Calculated properties

At the r2SCAN meta-GGA level, PdAl2 (space group Fm-3m) shows a formation energy per atom of -0.64 eV atom⁻¹.

According to SevenNet-0 (machine-learned potential), SrNiRuSiGe (space group P-4m2) (2 + 2 superlattice) has an atomic volume of 18.5 Å³/atom.

According to DFT (PBEsol), Li2RuIrNi2Ga2 (space group P-4m2) (1/1 SL) has an electronic density of states near the Fermi level (within about 0.4 eV) of 0.683 states/eV per atom.

At the DFT (PBEsol) level, SrY2Se2S2 (space group P2) (2/2 SL) shows a formation energy per atom of -2.04 eV atom⁻¹.

As measured, InN (P63mc) has a volume of 15.39 Å³/atom (diffraction). At the r2SCAN meta-GGA level, B1 InN shows an atomic volume of 12.6 Å³/atom.

At the vdW-DF-C09 level, MgCdZnHgSe4 (space group Pm) (2/2 SL) shows a CBM effective mass of 0.08 m₀.

According to r2SCAN meta-GGA, SrPtSnSiGe (space group P4mm) (2 + 2 superlattice) has a density of 7.701 g/cc, a mean nearest-neighbour distance of 2.679 Å, a unit-cell parameter a of 4.526 Å, a c-axis length of 21.14 Å, an average distance between Sn and its 4 nearest neighbours of 2.789 Å and an average distance between Si and its 4 nearest neighbours of 2.559 Å.

According to SevenNet-0+D3(BJ) (machine-learned potential), WMoP2Br2 (space group P3m1) (remark: doubtful: it relaxed to a cell whose proportions differ from the given one's by over 8%) has a Hill-averaged shear modulus GH of 17.62 GPa, an aggregate Young's modulus Y (VRH) of 48.19 GPa, an elastic constant C11 of 152.8 GPa, an elastic constant C12 of 90.91 GPa, an elastic constant C13 of 23.48 GPa and an elastic constant C33 of 59.59 GPa.

At the r2SCAN meta-GGA level, BeAlGaTe4 (space group I-4) (1/1 SL) shows a formation energy per atom of -0.47 eV atom⁻¹.

According to PET-OMat-S (machine-learned potential), ScCu4Sn (space group F-43m) has an atomic volume of 15.0 Å³/atom.

According to WC, Ba3STe2 (space group P-3m1) has a directionally averaged hole effective mass (harmonic mean) of 0.331 m₀.

According to r2SCAN meta-GGA, Sr2Li2BiSbTe6 (space group Pm) (1/1 SL) has an atomic volume of 32.8 Å³/atom.